First-principles data

| Compound | Symmetry | Case | experimental value | Method | Volume [Å³ per atom] |
|---|---|---|---|---|---|
| Cs2SrPb2Se4 | C2/m | - | - | SevenNet-l3i5 (machine-learned potential) | 38.9 |
| Ti2BiSbAs2 | Cm, No. 8 | - | - | HISS | 19.3 |
| ZrPdGe2 | P4/nmm, No. 129 | - | - | DFT (PBEsol) | 16.9 |
| BaSbAuTe3 | P21/m, No. 11 | - | - | r2SCAN meta-GGA | 33.8 |
| CaPtN | P42/mmc | +1.5% biaxial strain in the (110) plane | - | r2SCAN+SOC | 17.0 |
| double perovskite Ba2ZnWO6 | - | (110) in-plane biaxial strain of +3.6% | unstrained Ba2ZnWO6 (Fm-3m): volume = 13.37 Å³/atom (diffraction) | BEEF-vdW | 14.6 |
| SrLuCuSe3 | Cmcm, No. 63 | - | - | HSE03 | 24.0 |
| La2S2Te | Immm, No. 71 | - | - | MACE-MPA-0 (machine-learned potential) | 36.3 |
| HfAuCu4 | F-43m, No. 216 | at 2 GPa | - | optB86b-vdW | 13.6 |
| CdHfN2 | R-3m, No. 166 | (0001) in-plane biaxial strain of +1.6% | - | HSE12 | 12.8 |
| Rb2TeF4Br2 | I4/mmm, No. 139 | - | - | r2SCAN meta-GGA | 27.7 |
| Cs2Ag2ZrS3Se | P1, No. 1 | - | - | MACE-MPA-0 (machine-learned potential) | 31.5 |
| BaMg4La | F-43m, No. 216 | - | - | DFT (PBEsol) | 29.7 |
| CuS | F-43m | - | CuS (P63/mmc): volume = 17.01 Å³/atom (diffraction) | DFT (PBEsol) | 16.8 |
| Ni7Ag | Fm-3m, No. 225 | - | - | r2SCAN meta-GGA | 11.4 |
| Rb2LiIrBr6 | P-3m1, No. 164 | (11-20) in-plane biaxial strain of -1.2% | - | HSE06 hybrid DFT | 31.1 |
| Ga2NP | R3m | +1.5% biaxial strain in the (0001) plane | - | r2SCAN meta-GGA | 15.9 |
| Li2MgZrSe4 | P2/m | - | - | HSE06 hybrid DFT | 20.4 |
| In2CF2 | P-3m1, No. 164 | - | - | DFT (PBEsol) | 13.1 |
| cinnabar (HgS) | P3221, No. 154 | +1.5% uniaxial strain parallel to [0001] | unstrained HgS (P3221): volume = 23.55 Å³/atom (diffraction) | r2SCAN+D3(BJ) | 24.3 |
| Pb4SnS4Se | R-3m, No. 166 | (0001) in-plane biaxial strain of -1% | - | GAM | 28.7 |
| W2Mo2GeSi7 | P4mm, No. 99 | - | - | HSE06 hybrid DFT | 13.5 |
| TaPt2SSe5 | P3m1, No. 156 | (0001) in-plane biaxial strain of -0.8% | - | rVV10 | 22.1 |
| MgY3O | Pm-3m, No. 221 | - | - | HSE06 hybrid DFT | 22.5 |